DFT results

ZrCd2Sb [I-4m2, No. 119]; HSEsol; calculated bandgap energy: 0.0 eV
CoPd2CuSn4 [P3m1]; MVS; calculated bandgap energy: 0.0 eV
ordered Ta0.5Nb0.5Ni2 [P-3m1, No. 164]; r2SCAN+rVV10; calculated bandgap energy: 0.0 eV
Ag2CaBr4 [C2/m, No. 12]; LAK; calculated bandgap energy: 2.8 eV
β-acetonitrile (C2H3N); HSE06+D3; calculated bandgap energy: 8.2 eV
AgCuAu2Sn2 [Immm, No. 71]; SCAN; calculated bandgap energy: 0.0 eV
BeHg3TeS3 [Amm2]; HSE06 hybrid DFT; calculated bandgap energy: 0.9 eV
C20H8N2S4 [P2_1/c, No. 14], pressure: 2 GPa; HSE06+D3; calculated bandgap energy: 2.6 eV
stishovite (SiO2) [P4_2/mnm, No. 136]; HSE06 hybrid DFT; calculated bandgap energy: 7.6 eV [experiment: optical gap 8.75 eV (single crystal, 290 K, optical absorption threshold)]
TaRhNi4 [F-43m, No. 216], +1% isotropic strain within the (111) plane; HSE06 hybrid DFT; calculated bandgap energy: 0.0 eV
NaSrSb [P6_3/mmc, No. 194], +1% uniaxial strain parallel to [1-100]; AM05; calculated bandgap energy: 0.0 eV
BaCaAl4Se4Te4 [C222, No. 21], +0.75% uniaxial strain parallel to [010]; EV93; calculated bandgap energy: 2.3 eV
InAlSb2 [R3m], +2% biaxial strain in the (0001) plane, other dimensions held; HSE06 hybrid DFT; calculated bandgap energy: 0.7 eV
SbTlF6 [R-3, No. 148]; HSE06 hybrid DFT; calculated bandgap energy: 5.6 eV
calcium ferrite-type CaAl2O4 [Pnma], +3% biaxial strain in the (001) plane, other dimensions held; HSE06 hybrid DFT; calculated bandgap energy: 6.8 eV
La4SbTe3 [Cmmm, No. 65]; HSE12s; calculated bandgap energy: 0.0 eV
CaCrRh2 [P4/mmm, No. 123], pressure: 12 GPa; HSE06 hybrid DFT; calculated bandgap energy: 0.0 eV
Ca3PbSe4 [Imma, No. 74]; HSE06 hybrid DFT; calculated bandgap energy: 2.2 eV
Ba2Pt3HgSn4 [P-4m2, No. 115]; AM05; calculated bandgap energy: 0.0 eV
VWAl [P3m1]; MS-PBEl; calculated bandgap energy: 0.0 eV
CoIn2GeO6 [R3, No. 146]; r2SCAN meta-GGA (remark: doubtful); calculated bandgap energy: 0.8 eV
TiS [P-6m2, No. 187]; LDA (VWN); calculated bandgap energy: 0.0 eV
ordered ZrI2.5Br0.5 [Amm2, No. 38]; B3LYP; calculated bandgap energy: 1.0 eV
Zr4In2AlGa [Cmmm, No. 65]; DFT-LDA; calculated bandgap energy: 0.0 eV